In the lab, VO2 (P42/mnm) shows a volume of 9.77 Å³/atom (diffraction). Within MACE-MPA-0 (machine-learned potential), rutile VO₂ (remark: doubtful: it relaxed to a cell whose proportions differ from the given one's by over 8%) is found to have an atomic volume of 10.3 Å3/atom. ordered Sn₀.₂₅Ge₀.₂₅Si₀.₅O₂ in P1, triclinic was studied in SevenNet-l3i5+D3(BJ) (machine-learned potential), where its atomic volume equals 16.4 Å3/atom. Measurements on FeS2 (Pa-3) find a volume of 13.24 Å³/atom (diffraction). pyrite FeS₂ was studied in DFT (PBE), where its atomic volume equals 13.3 Å3/atom. Si4 V1 W1 in C2/m, monoclinic was studied in DFT (PBE), where its atomic volume equals 13.3 Å3/atom. Within DFT-LDA, Ca3 F8 Mg1 in Pm3̄m, cubic is found to have an atomic volume of 11.9 Å3/atom. Ge1 Ru1 Ti1 in P4/nmm, tetragonal was studied in DFT (PBEsol), where its atomic volume equals 15.7 Å3/atom. Within DFT-LDA, ordered Si₀.₅Ge₀.₅ in Pmma, orthorhombic is found to have an atomic volume of 20.6 Å3/atom. Within PET-MAD-S 1.6 (machine-learned potential), Cl2 Mg1 Na4 Te2 in I4/mmm, tetragonal is found to have an atomic volume of 25.4 Å3/atom. Ni1 Pd3 Pt2 Si3 in Amm2, orthorhombic was studied in DFT (PBE), where its atomic volume equals 14.1 Å3/atom. Zr3NbTi4Si8 in Pmm2 was studied in PET-OMat-S (machine-learned potential), where its atomic volume equals 16.3 Å3/atom. As5 In6 P1 in Pm, monoclinic was studied in PET-MAD-S 1.6 (machine-learned potential), where its atomic volume equals 27.9 Å3/atom. Within DFT (PBE), Ag3 Br4 Li1 in C2/m, monoclinic is found to have an atomic volume of 24.2 Å3/atom. Within rigid-ion Morse (force field), ordered Si₀.₅Ge₀.₅O₂ in Cmmm, orthorhombic is found to have an atomic volume of 8.9 Å3/atom. Measurements on C1 V1 (Fm-3m) find a volume of 9.14 Å³/atom (diffraction). Within DFT (PBEsol), C1 V1 in Immm, orthorhombic is found to have an atomic volume of 8.7 Å3/atom. Ga1 O3 Ti1 in R3c, rhombohedral was studied in MACE-MPA-0 (machine-learned potential), where its atomic volume equals 10.6 Å3/atom. Measurements on Ga1 Te1 (C2/m) find a volume of 29.94 Å³/atom (diffraction). Within DFT (PBE), Ga1 Te1 in I4/mcm, tetragonal is found to have an atomic volume of 28.5 Å3/atom.